First-principles data

- Hg4ZnS5 in I-4m2, #119, -0.5% uniaxial strain along [100]: DFT-PBEsol atomic volume 24.0 Å3/atom
- NiPb4 in Fmmm, #69: DFT-HSE06 atomic volume 27.3 Å3/atom
- AlGaV2O8 in Cm, #8: DFT-PBEsol (remark: without LO-TO splitting) highest optical phonon frequency at Γ 953 cm-1
- Ag3In in Pmm2: DFT-r2SCAN a 3.182 Å, lattice constant b 4.753 Å, unit-cell edge length c 4.884 Å, ρ_calc 9.857 g/cm^3, average nearest-neighbor distance 2.904 Å
- YScIn2N4 in I-4m2, #119, +4.5% biaxial strain in the (001) plane: DFT-HSE06 computed band gap 2.22 eV
- AgAuAl2O4 in P-6m2, #187, +3% uniaxial strain along [0001], other dimensions held: PET-OMat-S (machine-learned potential) energy difference ΔE with respect to the unstrained lattice 13.24 meV atom⁻¹, uniaxial normal stress (compression negative) 11.72 GPa
- KInC2O6 in R-3, +1.6% biaxial strain in the (0001) plane, other dimensions held: DFT-r2SCAN computed band gap 4.04 eV
- AlBP2 in P-4m2, at 4 GPa: DFT-PBEsol atomic volume 15.2 Å3/atom
- Hg2Zn2S3Te in P3m1, #156: DFT-PBEsol E_f -0.37 eV atom⁻¹
- NaAg3SnSe4 in P-43m: SCAN E_f -0.27 eV atom⁻¹
- Ga2AlN3 in P3m1, at 10 GPa: DFT-r2SCAN a 3.106 Å, unit-cell edge length c 7.612 Å, ρ_calc 5.442 g/cm^3, average nearest-neighbor distance 1.888 Å, distance from nitrogen to the closest atom in its first coordination shell 1.856 Å, d_max from N to its first coordination shell 1.934 Å
- gamma'-MoC: PBEsol+DMFT largest long-lived d-shell local moment in the paramagnetic state 0.116 Bohr magnetons, highest instantaneous on-site magnetic moment of the d electrons 1.727 Bohr magnetons, quasiparticle mass enhancement 1/Z 1.092
- NdRhIn2 in Cmcm: DFT-PBEsol E_f -0.63 eV atom⁻¹
- ilmenite-type ZnSnO3 in R-3, +1.5% biaxial strain in the (0001) plane: DD-r2SCANH computed band gap 4.13 eV [experimental value: unstrained ZnSnO3 (R-3): band gap = 3.7 eV (powder, optical absorption)]
- GaSiP in R3m, #160: DFT (LDA) (remark: doubtful: it includes the strain energy of another functional's geometry) E_f -0.25 eV atom⁻¹
- LiAlSe2 in I-42d, on the lattice of LiAlS2: CAM-B3LYP computed minimum vertical band gap 6.360 eV [experimental value: unstrained LiAlSe2 (Pna21): band gap = 3.6 eV (powder, optical band gap)]